DFT results

formula	space group	lab value	method	remark	result
NiInTe2	I-42d, No. 122	-	HSE	-	size of the largest magnetic moment inside any nickel atomic sphere 0.93 μ_B
GdCrIrO6	P-31c, No. 163	-	HSE	-	size of the largest magnetic moment inside any gadolinium atomic sphere 6.87 μ_B; size of the largest magnetic moment inside any chromium atomic sphere 2.33 μ_B; size of the largest magnetic moment inside any iridium atomic sphere 1.14 μ_B; size of the largest magnetic moment inside any oxygen atomic sphere 0.18 μ_B
CsNiCl3	P63/mmc	ordered moment = 1.05 μB (for Ni, extrapolated to 0 K)	HSE	-	size of the largest magnetic moment inside any nickel atomic sphere 1.68 μ_B
KMn2O4	P-1	-	HSE	-	size of the largest magnetic moment inside any manganese atomic sphere 3.30 μ_B
Sr3Mn2GaO9	P-3m1	-	HSE	-	size of the largest magnetic moment inside any manganese atomic sphere 2.51 μ_B; size of the largest magnetic moment inside any oxygen atomic sphere 0.19 μ_B
Cu2MnO4	I4_1/amd, No. 141	-	HSE	-	size of the largest magnetic moment inside any manganese atomic sphere 3.86 μ_B
Ba2DyWO6	C2/m, No. 12	-	HSE	4f moments left out	size of the largest magnetic moment inside any tungsten atomic sphere 0.40 μ_B
NiGaBO4	Cmcm	-	HSE	-	size of the largest magnetic moment inside any nickel atomic sphere 1.73 μ_B
Sc3CoSi2	Pnma, No. 62	-	HSE	-	size of the largest magnetic moment inside any cobalt atomic sphere 1.47 μ_B; size of the largest magnetic moment inside any scandium atomic sphere 0.22 μ_B
GaV2Cl6	C2/m, No. 12	-	HSE	-	size of the largest magnetic moment inside any vanadium atomic sphere 2.42 μ_B; size of the largest magnetic moment inside any gallium atomic sphere 0.31 μ_B; size of the largest magnetic moment inside any chlorine atomic sphere 0.12 μ_B
NaCeF4	I4_1/amd, No. 141	-	HSE	-	size of the largest magnetic moment inside any cerium atomic sphere 0.94 μ_B
KLi2MnBr6	P-1, No. 2	-	HSE	-	size of the largest magnetic moment inside any manganese atomic sphere 3.98 μ_B
Na2Li2MnO4	C2/m, No. 12	-	HSE	-	size of the largest magnetic moment inside any manganese atomic sphere 2.71 μ_B
Sr3CoIrO6	C2/c, No. 15	Sr3CoIrO6 (R-3c): ordered moment = 3.6 μB (for Co, 4 K, neutron powder diffraction), ordered moment = 0.6 μB (for Ir, 4 K, neutron powder diffraction)	HSE	-	size of the largest magnetic moment inside any cobalt atomic sphere 2.63 μ_B; size of the largest magnetic moment inside any iridium atomic sphere 0.51 μ_B
(NH4)2CrCl5·H2O	Pnma, No. 62	-	HSE	-	size of the largest magnetic moment inside any chromium atomic sphere 2.54 μ_B
CaCuGe2O6	C2/c	-	HSE	-	size of the largest magnetic moment inside any copper atomic sphere 0.74 μ_B
FrPoF6	R-3m, No. 166	-	HSE	-	size of the largest magnetic moment inside any fluorine atomic sphere 0.14 μ_B; size of the largest magnetic moment inside any polonium atomic sphere 0.11 μ_B
CsSrRuCl6	P312, No. 149	-	HSE	-	size of the largest magnetic moment inside any ruthenium atomic sphere 0.77 μ_B
Cu3RhF9	Cc, No. 9	-	HSE	-	size of the largest magnetic moment inside any copper atomic sphere 0.83 μ_B
TlNiOs2O8	P-3, No. 147	-	HSE	-	size of the largest magnetic moment inside any nickel atomic sphere 1.64 μ_B; size of the largest magnetic moment inside any osmium atomic sphere 0.51 μ_B; size of the largest magnetic moment inside any oxygen atomic sphere 0.12 μ_B
CuZnP4O12	C2/c, No. 15	-	HSE	-	size of the largest magnetic moment inside any copper atomic sphere 0.82 μ_B
Rb2VCl4	I4/mmm, No. 139	-	HSE	-	size of the largest magnetic moment inside any vanadium atomic sphere 2.49 μ_B
MoBr2Cl2	C2/m, No. 12	-	HSE	-	size of the largest magnetic moment inside any molybdenum atomic sphere 1.35 μ_B
Ra4Cu2Sc2O9	Fmmm, No. 69	-	HSE	-	size of the largest magnetic moment inside any copper atomic sphere 0.54 μ_B
FeAmO3	Pnma, No. 62	-	HSE	-	size of the largest magnetic moment inside any americium atomic sphere 5.44 μ_B; size of the largest magnetic moment inside any iron atomic sphere 3.98 μ_B
RbLiFe2Cl8	C2/m, No. 12	-	HSE	-	size of the largest magnetic moment inside any iron atomic sphere 3.94 μ_B; size of the largest magnetic moment inside any chlorine atomic sphere 0.15 μ_B
Cs2LiCrO4	Cc, No. 9	-	HSE	-	size of the largest magnetic moment inside any chromium atomic sphere 0.78 μ_B
BiCoFeO5	Pbam, No. 55	-	HSE	-	size of the largest magnetic moment inside any iron atomic sphere 3.79 μ_B; size of the largest magnetic moment inside any oxygen atomic sphere 0.19 μ_B
MgV3O9	C2/c, No. 15	-	HSE	-	size of the largest magnetic moment inside any oxygen atomic sphere 0.45 μ_B; size of the largest magnetic moment inside any vanadium atomic sphere 0.17 μ_B
Co2Mn3Fe(PO4)6	P1, No. 1	-	HSE	-	size of the largest magnetic moment inside any iron atomic sphere 4.04 μ_B; size of the largest magnetic moment inside any manganese atomic sphere 3.30 μ_B; size of the largest magnetic moment inside any cobalt atomic sphere 2.67 μ_B
Cu3(PO4)2	P2_1/c, No. 14	Cu3(PO4)2 (P-1): ordered moment = 0.68 μB (for Cu)	HSE	-	size of the largest magnetic moment inside any copper atomic sphere 0.78 μ_B
Ti6O11	P-1	-	HSE	-	size of the largest magnetic moment inside any titanium atomic sphere 0.67 μ_B